{"formula": "tetragonal MnSrSi2", "sg": "I4/mmm", "xc": "MACE-MPA-0 (machine-learned potential)", "remark": "without LO-TO splitting", "highest phonon wavenumber at q = 0 (without LO–TO splitting) [cm-1]": 319}
{"formula": "NbMoSe4", "sg": "Cm", "xc": "rVV10", "DOS near EF (about ±0.2 eV) [states/eV per atom]": 0.600}
{"formula": "trigonal WTiC", "sg": "P3m1", "case": "at a pressure of 10 GPa", "xc": "RPBE", "DOS near EF (about ±0.2 eV) [states/eV per atom]": 0.306, "mean Fermi velocity ⟨vF⟩ [10⁵ m/s]": 2.232}
{"formula": "trigonal Ag3CsO2", "sg": "P-3m1", "xc": "HSE06@PBE", "calculated VBM–CBM gap [eV]": 2.54}
{"formula": "tetragonal SrRuO3 (SRO)", "sg": "I4/mcm", "xc": "hybrid DFT (HSE06)", "highest spin magnetic moment among all atomic sites [Bohr magnetons]": 1.155, "lab value": "SrRuO3 (perovskite, Pnma): ordered moment 1.4 μB (for Ru, neutron diffraction)"}
{"formula": "half-Heusler PdScSb", "xc": "rev-vdW-DF2", "remark": "doubtful: the gap is so narrow that the bands may be inverted", "mh* (harmonic average over directions) [m_0]": 0.303}
{"formula": "ordered InTe0.5Se0.25S0.25", "case": "two-dimensional crystal, uniaxial Δa/a0 = +0.75%, with a the shortest lattice vector", "xc": "r2SCAN+rVV10", "remark": "doubtful", "E_vac − E_CBM [eV]": 4.27}
{"formula": "orthorhombic ordered W0.5Mo0.5O3", "sg": "Imma", "xc": "optB86b-vdW+U", "remark": "doubtful", "mh* (harmonic average over directions) [m_0]": 1.646}
{"formula": "trigonal AlAg2Co", "sg": "P3m1", "case": "at a pressure of 5 GPa", "xc": "DFT (PBEsol)", "DOS near EF (about ±0.2 eV) [states/eV per atom]": 0.627, "mean Fermi velocity ⟨vF⟩ [10⁵ m/s]": 4.022}
{"formula": "rhombohedral ZrZn3Cs2F12", "sg": "R-3m", "case": "+3.6% equibiaxial strain in (0001)", "xc": "DFT-LDA", "average of the two in-plane principal stresses (tension taken as positive) [GPa]": 3.682}
{"formula": "monoclinic Sn2Ge2C", "sg": "Cm", "xc": "RPBE", "remark": "doubtful", "DOS near EF (about ±0.2 eV) [states/eV per atom]": 0.097}
{"formula": "Fe4RhCo3", "sg": "P4/mmm", "xc": "DFT (PBEsol)", "total magnetic moment per atom [μB/atom]": 2.18}
{"formula": "HfTi4N5", "sg": "I4/m", "case": "-1.5% biaxial strain in the (100) plane", "xc": "DFT (r2SCAN)", "DOS near EF (about ±0.2 eV) [states/eV per atom]": 0.428, "strain energy per atom [meV per atom]": 9.293, "average of the two in-plane principal stresses (tension taken as positive) [GPa]": -10.05}
{"formula": "tetragonal Cd2Zr", "sg": "I4/mmm", "case": "+1.5% equibiaxial strain in (001)", "xc": "DFT (PBEsol)", "lowest zone-centre optic mode frequency (negative when imaginary) [cm-1]": 98.38}
{"formula": "rhombohedral Ga2HgSr2O6", "sg": "R-3m", "case": "constrained to the Ba2HgGa2O6 lattice", "xc": "PBE+D3", "remark": "doubtful", "mh* (harmonic average over directions) [m_0]": 1.288}
{"formula": "monoclinic Ga5InN6", "sg": "Cm", "case": "+0.5% equibiaxial strain in (001)", "xc": "DFT (PBEsol)", "mh* (harmonic average over directions) [m_0]": 0.386, "strain energy per atom [meV per atom]": 0.542, "average of the two in-plane principal stresses (tension taken as positive) [GPa]": 1.529}
{"formula": "wurtzite aluminum antimonide", "xc": "DFT (r2SCAN)", "lattice constant a [angstrom]": 4.358, "c [angstrom]": 7.184, "density [g cm⁻³]": 4.180, "mean nearest-neighbour distance [angstrom]": 2.675, "shortest Sb nearest-neighbour distance [angstrom]": 2.675, "d_max from Sb to its first coordination shell [angstrom]": 2.685, "lab value": "AlSb (cubic, F-43m): density 4.26 g/cm³ (298 K)"}
{"formula": "cubic LuSe (lutetium monoselenide)", "sg": "F-43m", "xc": "PET-OMAD-S (machine-learned potential)", "V/N [Å³ per atom]": 29.0, "lab value": "LuSe (Fm-3m): volume 21.67 Å³/atom (diffraction)"}
{"formula": "ordered Sn0.5Ge0.5S", "case": "two-dimensional crystal", "xc": "rev-vdW-DF2", "E_vac − E_CBM [eV]": 4.01}
{"formula": "orthorhombic ordered TaNbCTe0.5S0.5", "sg": "Pmm2", "case": "uniaxial strain ∥ [010]: +3%", "xc": "PET-MAD-S 1.6 (machine-learned potential)", "V/N [Å³ per atom]": 15.1}
{"formula": "α-copper indium diselenide", "case": "+1.5% equibiaxial strain in (001)", "xc": "DFT (r2SCAN)", "V/N [Å³ per atom]": 24.8, "lab value": "unstrained CuInSe2 (I-42d): volume 24.29 Å³/atom (diffraction)"}
{"formula": "tetragonal Nb2PbBaO6", "sg": "P4mm", "case": "+1% equibiaxial strain in (001)", "xc": "DFT (PBEsol)", "remark": "doubtful", "strain energy per atom [meV per atom]": 2.726}
{"formula": "tetragonal ordered Hf0.5Zr0.5O2", "sg": "P-4m2", "case": "sheared by +4.5% between the [001] and [110] axes", "xc": "DFT (r2SCAN)", "strain energy per atom [meV per atom]": 1.607, "shear stress τ [GPa]": 1.096}
{"formula": "orthorhombic VWTiN3", "sg": "Imm2", "xc": "AM05", "ΔEf [eV/atom]": -1.17}